Simulation summary

r2SCAN+rVV10 run on SmNi2As2 (I4/mmm) finished: volume = 16 Å³ per atom
DFT-HSE06 run on yttrium scandate (P6₃cm), temperature: 300 finished: lattice thermal conductivity in its best direction at 300 K by the Boltzmann equation in HSE06 = 11.03 W/(m K), mean lattice thermal conductivity with one isotope of each element at 300 K by the Boltzmann equation in HSE06 = 10.84 W/(m K), share of the heat-carrying phonons' scattering that is by four-phonon collisions at 300 K by the Boltzmann equation in HSE06 = 4.7 %, free path beyond which half of the heat is carried at 300 K by the Boltzmann equation in HSE06 = 67.4 nm, lattice thermal conductivity along a at 300 K by the Boltzmann equation in HSE06 = 11.03 W/(m K), lattice thermal conductivity along b at 300 K by the Boltzmann equation in HSE06 = 11.03 W/(m K) [lab value: YScO3 (cubic sesquioxide, Ia-3): thermal conductivity 4.1 W/(m K) (single crystal, undoped)]
r2SCAN+U run on TiVO3 (R-3), gap: own, wavelength: 589, thickness: 500 finished: calculated height of the onset of absorption above the band gap = 0.20 eV, refractive index at 589 nm = 1.84, birefringence at 589 nm = 1.291
DFT-r2SCAN run on CaTb3Sc4Te8 (R-3m) finished: ratio of the second-greatest to the greatest of the three principal plasma energies = 0.99, share of sunlight that a flat surface absorbs = 51 %, transmittance of daylight through a film 10 nm thick = 82 %, plasmonic quality −ε1/ε2 at 633 nm = 0.22, reflectance at 633 nm = 29 %, contrast of the reflectance between polarisations at 633 nm = 12 points
DFT-r2SCAN run on NaZn₉Ga₂(111) surface (I4₁/amd) finished: surface energy = 0.8 J/m²
DFT-HSE06 run on antimony triselenide (P3̄m1) finished: calculated least direct gap = 0.43 eV [lab value: Sb2Se3 (phase not stated): smallest direct gap 1.17 eV (polycrystal, stoichiometric)]
DFT-r2SCAN run on CsAu₂ (Immm) finished: width of the hyperbolic range of photon energy = 0.87 eV, chroma C* = 18, lightness L* = 61, redness a* = -2, yellowness b* = 18, least plasma energy over polarisations = 0.93 eV
DFT-r2SCAN run on Sr₃HfV₂O₉ (P3̄m1) (remark: the magnetic order is undecided) finished: largest atomic moment = 0.82 μB, magnetisation = 0.13 T, size of the spin polarisation at Fermi level = 100 %, lead of parallel spins over the best other order = 1 meV per magnetic atom
DFT-r2SCAN run on CoNi₃Be₅ (P3m1) finished: volume = 9 Å³ per atom
r2SCAN+rVV10 run on arsenolite (As4O6) (Fd-3m) finished: net moment = 0.0 μB per atom
DFT-r2SCAN run on Zr₂CN(100) surface (Fd3̄m) finished: work function = 2.8 eV
r2SCAN+rVV10 run on PbSeO3 (P21/m) finished: energy of formation = -1.2 eV per atom [lab value: formation enthalpy -127.3 kcal/mol, or -1.104 eV/atom (298 K)]
r2SCAN, from the optical spectrum run on Ba₂SrC₆F₅ (P3m1) finished: plasma energy of the free electrons = 3.02 eV
r2SCAN, from the Fermi surface run on AlTa4Te4 (Pbam) finished: mean plasma frequency = 1.50 eV
DFT-r2SCAN run on Ca₇YPd₈(211) surface (Pm3̄m) finished: work function = 2.9 eV
DFT-r2SCAN run on weberite Naples yellow (Ima2) finished: mean linear thermal expansion at 300 K in the full quasi-harmonic approximation by r2SCAN = 4.3 10⁻⁶/K, share of the positive part of the expansion at 300 K that modes with a negative Grüneisen parameter cancel, by r2SCAN = 10 %
DFT-r2SCAN run on HfTiO4 (P2/c) (remark: without LO-TO splitting) finished: top optical phonon = 802 cm⁻¹
r2SCAN+rVV10 run on CsCl-type indium monotelluride finished: volume = 28 Å³ per atom [lab value: InTe (Fm-3m): volume 29.22 Å³/atom (diffraction)]
HSE06+D3 run on GeTe₂Se₂S₆O₁₈F₆ (P1̄) finished: energy of formation = -1.3 eV per atom
r2SCAN+rVV10 run on PdTa₂O₆ (Immm) finished: shear modulus = 103 GPa, Young's modulus = 268 GPa
r2SCAN+rVV10 run on Dy₅AsSe₅ (C2/m) finished: density = 7.60 g/cm³, energy above competing phases = -9 meV/atom, states at Fermi level = 0.26 per eV per atom
G0W0@r2SCAN run on Li₃TlF₆ (P31c), gap: G0W0 finished: calculated least direct gap by G0W0, before the exciton = 6.95 eV
r2SCAN+U run on Mn₄Al₃As₃TeSe₃ (Pmn2₁) finished: density = 4.19 g/cm³
AMSET (r2SCAN's bands fitted to HSE06's, with spin-orbit coupling) run on ZnSb2O6 (P42/mnm) finished: share of polar phonons in the pure crystal's scattering of electrons at 300 K = 95 %, ratio of the best axis's peak power factor with electrons at 300 K by AMSET to the worst axis's at that doping = 1.2, peak power factor with electrons at 300 K by AMSET along the best axis = 4.1 μW/(cm K²), conductivity with 10¹⁹ electrons per cm³ at 300 K by AMSET = 254 S/cm, mobility with 10¹⁹ electrons per cm³ at 300 K by AMSET = 159 cm²/(V s)